DFT results

formula	space group	system	theory	remark	V/N [Å3/atom]	experiment
cubic intermetallic LiRuGa2	No. 225	-	DFT (PBEsol)	-	13.5	volume 14.03 Å³/atom (diffraction)
Mn3Fe5	Cmm2	at 9 GPa	DFT (PBEsol)	-	10.3	-
monoclinic Rh6ScC2S2	No. 6	under biaxial strain of +3% in the (100) plane	DFT (PBE)	-	14.1	-
monoclinic ordered Cd0.25Zn0.75Te	No. 8	under biaxial strain of -2.25% in the (001) plane	PET-OMat-S (machine-learned potential)	-	30.4	-
trigonal selenium	No. 154	-	PBE+D3(BJ)	doubtful: it relaxed to a cell whose proportions differ from the given one's by over 8%	24.2	volume 26.10 Å³/atom (diffraction)
hexagonal hafnium disilicide	No. 191	-	DFT-LDA	-	15.7	HfSi2 (Cmcm): volume 16.23 Å³/atom (diffraction)
InGaP2	P3m1	-	GFN1-xTB (tight binding)	-	24.1	-
GeS2	P42/mnm	-	DFT-LDA	-	19.6	GeS2 (I-42d): volume 22.88 Å³/atom (diffraction)
triclinic ordered Sn0.25Si0.5Ge0.25O2	No. 1	-	r2SCAN meta-GGA	-	15.2	-
Al2ScInN4	P2/m	+0.8% uniaxial strain along [001]	r2SCAN meta-GGA	-	10.2	-
trigonal Si3Ge2Sn	No. 156	under biaxial strain of -0.5% in the (0001) plane	DFT (PBEsol)	-	22.9	-
cubic ordered Sr0.5Ba0.5HfO3	No. 225	-	SCAN	-	14.0	-
cubic aluminum vanadium oxide (AlVO3)	No. 221	-	PET-OMat-S (machine-learned potential)	-	9.7	-
tetragonal niobium palladium phosphide (Nb4Pd3P8)	No. 115	at 9 gigapascals	SevenNet-0 (machine-learned potential)	-	14.8	-
TiWSi4	F222	-	DFT (PBEsol)	-	13.6	-
A15 V3Ga	Pm-3n	+1% biaxial strain in the (001) plane	DFT (PBE)	-	13.8	-
orthorhombic intermetallic CoFePt2Ni4	No. 47	-	DFT-LDA	-	11.5	-
orthorhombic ordered InTe0.5S0.5	No. 69	-	MACE-MPA-0 (machine-learned potential)	-	31.2	-
orthorhombic intermetallic TaW2	No. 69	-	DFT-LDA	-	15.9	-
α-hafnium	-	-	PET-OMat-S (machine-learned potential)	-	22.4	volume 22.38 Å³/atom (diffraction)
rhombohedral indium iron oxide (InFeO3)	No. 161	spins antiparallel between neighbouring (0001) planes	DFT-LDA	-	10.7	InFeO3 (P63/mmc): volume 11.67 Å³/atom (296 K, diffraction)
rhombohedral potassium copper antimonide (K5CuSb2)	No. 166	-	r2SCAN+D3(BJ)-ATM	-	34.8	-
zincblende Si0.5Ge0.5	-	-	DFT (PBE)	-	22.0	-
zeta-niobium pentoxide	-	-	DFT (PBE)	-	12.4	volume 11.91 Å³/atom (diffraction)